Simulation summary

SevenNet-0 (machine-learned potential) run on cubic CaHfO6SrZr in F-43m finished: formation enthalpy = -3.2 eV per atom
DFT-HSE06 run on NaVO2 in R-3m (remark: not the ground state) finished: maximum atom-resolved spin moment = 1.843 Bohr magnetons [measured: NaVO2 (C2/m): ordered moment = 0.98 μB (powder, for V)]
DFT-PBE run on Pb2ZrTiO6 in Pmm2, +1% uniaxial strain along [001] finished: lattice constant a = 4.023 angstrom, b = 7.968 angstrom, unit-cell parameter c = 4.496 angstrom, density ρ = 7.481 g/cm3, average nearest-neighbor distance = 2.042 angstrom, shortest bond length from Pb to its first coordination sphere = 2.487 angstrom
MACE-MPA-0 (machine-learned potential) run on orthorhombic Ga2LuO6Y in Imm2 finished: formation enthalpy = -2.8 eV per atom
r2SCAN+rVV10 run on AlB3N2As2 in P3m1 finished: D(E) averaged from about 0.2 eV below to about 0.2 eV above E_F = 0.206 states/eV per atom
DFT (LDA) run on tetragonal NbO6Pb2Sn in P4/mmm, at 5 GPa finished: lattice constant a = 4.003 angstrom, unit-cell parameter c = 7.990 angstrom, density ρ = 9.365 g/cm3, average nearest-neighbor distance = 2.152 angstrom, shortest bond length from O to its first coordination sphere = 1.964 angstrom, longest O bond length in the first coordination shell = 2.031 angstrom
MACE-MPA-0 (machine-learned potential) run on orthorhombic Ag4In2SbSn in Pmm2, at 1.5 GPa finished: V/N = 22 Å³/atom
DFT-r2SCAN run on rhombohedral CdPbSe2 in R-3m, +1.5% biaxial strain in the (0001) plane finished: V/N = 26 Å³/atom